Calculated properties

Calculations on CsK₂Au₃ (P4/mmm, tetragonal) with r2SCAN meta-GGA yield a calculated lowest direct bandgap of 1.476 eV.

Experiment gives unstrained Mg3N2 (Ia-3) a band gap of 2.8 eV. With HSE06 hybrid DFT, we obtain for magnesium nitride (P6₃/mmc, hexagonal) ((0001)-plane biaxial strain: +2%) a calculated lowest direct bandgap of 2.434 eV.

Calculations on KRhSSe (R3m, rhombohedral) with HSE06 hybrid DFT yield a calculated lowest direct bandgap of 2.221 eV.

With AM05, we obtain for InScAl₃N₅ (R3m, rhombohedral) (uniaxially strained by +2.4% along [0001]) a calculated lowest direct bandgap of 1.371 eV.

Calculations on LiC₂HO₂ (P-1, triclinic) (uniaxially strained by +1.5% along [100]) with HSE06 hybrid DFT (remark: doubtful: the step to a band edge, which was taken from another method's bands, may not hold here) yield a calculated lowest direct bandgap of 4.695 eV.

With r2SCAN meta-GGA, we obtain for BeZn₄SeTe₄ (Imm2, orthorhombic) ((100)-plane biaxial strain: +1%) a calculated lowest direct bandgap of 1.809 eV.

With DFT-LDA, we obtain for SrPbC₄N₄S₄ (C2, monoclinic) a calculated lowest direct bandgap of 2.812 eV.

Calculations on calcium trisulfide (Aea2, orthorhombic) with PBEsol+D3 yield a calculated lowest direct bandgap of 0.592 eV.

When BeTe (F-43m) is measured, the smallest direct gap is 4.1 eV (298 K). With r2SCAN+D3(BJ)-ATM, we obtain for beryllium telluride (P4₂/mnm, tetragonal) a calculated lowest direct bandgap of 2.552 eV.

With HSE06 hybrid DFT, we obtain for Mg3Pb2HgS6 (P3m1) a calculated lowest direct bandgap of 2.269 eV.

With r2SCAN meta-GGA, we obtain for ZnIn₂O₂Se₂ (C2, monoclinic) a calculated lowest direct bandgap of 0.336 eV.

Calculations on RbVCl6 (F-43m) (on the lattice of KVCl6) with r2SCAN meta-GGA yield a calculated lowest direct bandgap of 0.973 eV.